Computed values

1. Ti<sub>2</sub>Se<sub>3</sub> (R-3m, rhombohedral), -1% uniaxial strain parallel to [11-20]: rVV10 mean atomic volume 21.1 A^3/atom
2. BeCu2PbTe4 (I-4): DFT-PBEsol mean atomic volume 27.1 A^3/atom
3. CaAg2PbSSe3 (P1), at 1 GPa: PET-MAD-S 1.6 (machine-learned potential) mean atomic volume 25.0 A^3/atom
4. TeSe<sub>2</sub> (P4<sub>1</sub>2<sub>1</sub>2, tetragonal): DFT (LDA) mean atomic volume 28.0 A^3/atom
5. CrRu<sub>2</sub>MgZn (Pmmn, orthorhombic): SevenNet-0 (machine-learned potential) mean atomic volume 14.0 A^3/atom
6. CuAl<sub>6</sub> (I4/mmm, tetragonal): SevenNet-0 (machine-learned potential) mean atomic volume 15.7 A^3/atom
7. Ir<sub>5</sub>Ni<sub>3</sub> (I-4m2, tetragonal), -2.4% biaxial strain parallel to (001): DFT-HSE06 mean atomic volume 12.5 A^3/atom
8. Y<sub>2</sub>W (I4/mmm, tetragonal), at 4 gigapascals: DFT-r2SCAN mean atomic volume 24.8 A^3/atom
9. Pb<sub>4</sub>SnSe<sub>2</sub>Te<sub>3</sub> (R-3m, rhombohedral), +1.5% biaxial strain parallel to (0001): DFT-HSE06 mean atomic volume 32.4 A^3/atom
10. Pd<sub>3</sub>In (Pm-3m, cubic): vdW-DF3-opt1 mean atomic volume 15.8 A^3/atom
11. LaRuPtSi<sub>2</sub> (P4/nmm, tetragonal): DFT-HSE06 mean atomic volume 17.7 A^3/atom
12. Mo<sub>2</sub>IrAg<sub>2</sub>Pt<sub>3</sub> (Pmm2, orthorhombic): DFT-PBEsol mean atomic volume 15.2 A^3/atom
13. CrCoPt<sub>2</sub> (P4/mmm, tetragonal), +1.5% biaxial strain parallel to (001): DFT-PBEsol (remark: doubtful) mean atomic volume 13.4 A^3/atom [observed: unstrained CrCoPt2 (P4/mmm): volume = 13.66 Å³/atom (diffraction)]
14. Au<sub>2</sub>CoGeS<sub>4</sub> (Pmn2<sub>1</sub>, orthorhombic): DFT-PBEsol (remark: not the ground state) mean atomic volume 19.4 A^3/atom
15. Sc4N2Te3 (Pnma), +3% uniaxial strain along [100]: DFT-HSE06 mean atomic volume 22.8 A^3/atom
16. NbV4Ni (F-43m): PET-OMat-S (machine-learned potential) mean atomic volume 14.2 A^3/atom
17. cubic antiperovskite Sr<sub>3</sub>SiO: revTPSS mean atomic volume 25.7 A^3/atom [observed: Sr3SiO (Pnma): volume = 25.54 Å³/atom (diffraction)]
18. Pb2CdS2Se (Immm): DFT-HSE06 mean atomic volume 25.3 A^3/atom
19. Nb4WCr3N4 (Amm2): MACE-MPA-0 (machine-learned potential) mean atomic volume 11.6 A^3/atom
20. Ba<sub>2</sub>PtCu (R3m, rhombohedral), -2.25% biaxial strain parallel to (0001): DFT-r2SCAN mean atomic volume 35.7 A^3/atom
21. CdZn2Se3 (P3m1): B1WC mean atomic volume 24.1 A^3/atom
22. Ag<sub>4</sub>In<sub>4</sub>S<sub>6</sub>TeSe (P1, triclinic): DFT-r2SCAN mean atomic volume 26.0 A^3/atom
23. Ag<sub>5</sub>Al<sub>4</sub> (P-1, triclinic): EAM (force field) mean atomic volume 16.9 A^3/atom
24. uranium nitride chloride (P4/nmm, tetragonal): rVV10 mean atomic volume 18.3 A^3/atom [observed: volume = 17.97 Å³/atom (diffraction)]
25. PdHg2Zn2 (R-3m): PBEsol+SOC mean atomic volume 16.5 A^3/atom
26. Zr<sub>4</sub>Pt<sub>2</sub>NiPd (P1, triclinic), P1 chemical order, 67% hetero-pairs: DFT-r2SCAN mean atomic volume 18.5 A^3/atom
27. BiTeSe<sub>3</sub> (P2<sub>1</sub>/m, monoclinic): BEEF-vdW mean atomic volume 33.7 A^3/atom
28. HgScAu (P6<sub>3</sub>/mmc, hexagonal): DFT-HSE06 mean atomic volume 19.9 A^3/atom
29. IrSn2 (Fm-3m): PET-MAD-S 1.6 (machine-learned potential) mean atomic volume 21.6 A^3/atom [observed: volume = 21.22 Å³/atom (diffraction)]
30. TaAg<sub>8</sub> (I4/mmm, tetragonal), at 8 gigapascals: MACE-MPA-0 (machine-learned potential) mean atomic volume 16.9 A^3/atom
31. In2B3N5 (I-4m2), at 4 GPa: LAK mean atomic volume 9.2 A^3/atom
32. KNbSe<sub>3</sub> (Pm-3m, cubic): PET-OMat-S (machine-learned potential) mean atomic volume 27.1 A^3/atom